Simulation summary

[TM] Sr₂NbO₄ [I4/mmm, tetragonal], at 20 GPa: atomic volume = 13.1 Å3/atom
[PBE0] InAl₂AsP₂ [P3m1, trigonal]: atomic volume = 22.9 Å3/atom
[LDA] Zr₄IrGa [I422, tetragonal]: atomic volume = 18.9 Å3/atom
[r2SCAN+SOC] ZrAuMg₄ [P6/mmm, hexagonal]: atomic volume = 19.8 Å3/atom
[PET-OMAD-S (machine-learned potential)] Be₃Hg₂ZnS₆ [P3m1, trigonal]: atomic volume = 18.3 Å3/atom
[HSE06] SrCa₄CdTe₆ [C2/m, monoclinic]: atomic volume = 32.6 Å3/atom
[HISS] AuGaSSe [I2₁2₁2₁, orthorhombic]: atomic volume = 22.5 Å3/atom
[r2SCAN] AgP₂ [P2₁/c, monoclinic], (100)-plane biaxial strain: +1%: atomic volume = 19.2 Å3/atom; vs experiment: unstrained AgP2 (P21/c): volume = 18.76 Å³/atom (diffraction)
[r2SCAN] Ag2Sb2O7 [C2/m]: atomic volume = 14.7 Å3/atom
[PBEsol] NaCuZnSnSe4 [I-4]: atomic volume = 25.2 Å3/atom
[rSCAN] GaTaO₄ [Cmmm, orthorhombic]: atomic volume = 10.9 Å3/atom
[TM] YAgTe₂ [P3̄m1, trigonal]: atomic volume = 27.7 Å3/atom